| Crystal | Space group | Case | Theory | Remark | Mean atomic volume [A^3/atom] | measured |
|---|---|---|---|---|---|---|
| 2H-TaSe2 | P63/mmc | +1.2% uniaxial strain along [1-100] | rVV10 | - | 23.2 | unstrained TaSe2 (P63/mmc): volume = 21.58 Å³/atom (diffraction) |
| LuTeF | Cmcm | - | PET-MAD-S 1.6+D3(BJ) (machine-learned potential) | - | 23.0 | - |
| Fe2S3N | C2/m | C2/m order with 50% unlike pairs | r²SCAN | - | 11.9 | - |
| TiZrThO6 | Cm | uniaxial [100] strain of +0.8% | HSE06 | - | 13.8 | - |
| C24H16S2 | P21/c | under 2 GPa | r2SCAN+D3(BJ)-ATM | - | 8.7 | C24H16S2 (P21/c) at ambient pressure: volume = 10.14 Å³/atom (293 K, diffraction) |
| Cd6Se4TeS | C222 | - | r²SCAN | - | 29.3 | - |
| Ge4SSe3 | Pm | - | rev-vdW-DF2 | - | 22.9 | - |
| Fe3Cu2 | R-3m | - | EAM (force field) | not the ground state | 11.9 | - |
| spinel Ti2ZnO4 | - | - | PBEsol | - | 10.7 | - |
| In5P2Bi2Sb | C2 | - | r²SCAN | - | 32.1 | - |
| Sc3LaO6 | Imm2 | - | SevenNet-0+D3(BJ) (machine-learned potential) | - | 12.5 | - |
| Al6Cu2CoPt | P3m1 | - | GAM | - | 14.9 | - |
| Ga3AlP4 | P3m1 | - | PBEsol | - | 20.2 | - |
| ZrAg2Ba2Se4S | Cm | - | PBEsol | - | 25.3 | - |
| SnCr2Nb6 | Imm2 | -1.5% equibiaxial strain in (001) | PET-MAD-S 1.6 (machine-learned potential) | - | 16.7 | - |
| Cs6O2ClBr | Cmmm | - | MACE-MPA-0 (machine-learned potential) | - | 38.3 | - |
| UPt2In | I4/mmm | +1% biaxial strain in the (001) plane | MACE-MPA-0 (machine-learned potential) | - | 20.2 | - |
| TiZrS3Se | Cm | - | r2SCAN+D3(BJ) | - | 21.7 | - |
| NiFe2 | Immm | +2% equibiaxial strain in (010) | MACE-MPA-0 (machine-learned potential) | - | 11.6 | - |
| Ru4CrV5 | P4/mmm | - | optB88-vdW | - | 13.4 | - |
| CoNiSn6 | R-3 | - | SevenNet-0 (machine-learned potential) | - | 23.3 | - |
| ScY3O6 | R3 | - | CHGNet 0.3.0 (machine-learned potential) | - | 14.1 | - |
| BaCuSO | Pmmm | +1.5% uniaxial strain along [001] | HSE06 | - | 20.2 | - |
| MgSr2AsPO8 | R3m | - | MACE-MPA-0 (machine-learned potential) | - | 13.1 | - |
| W2Ti5 | I4/mmm | - | r²SCAN | - | 16.9 | - |
| Ga5In3Se5S3 | P3m1 | under 0.5 GPa | PET-MAD-S 1.6+D3(BJ) (machine-learned potential) | - | 24.6 | - |
| Cu4AgPt3 | Pmm2 | uniaxial [010] strain of -3% | HSE06 | - | 13.9 | - |
| UBa2Na2O2S4 | P-1 | uniaxial [001] strain of +3.6% | r²SCAN | - | 23.7 | unstrained UBa2Na2O2S4 (P-1): volume = 22.92 Å³/atom (100 K, diffraction) |
| YSc3N2 | P63/mmc | +2.4% equibiaxial strain in (0001) | r²SCAN | - | 17.6 | - |
| TaLaMg2O6 | R-3 | uniaxial [11-20] strain of +3% | r2SCAN+rVV10 | - | 12.9 | - |
| Al5AgW2Nb | C2 | +1% equibiaxial strain in (100) | PBEsol | doubtful: it relaxed to a cell whose proportions differ from the given one's by over 8% | 16.0 | - |
| Al2MgB6 | P6/mmm | - | SG4 | - | 8.6 | - |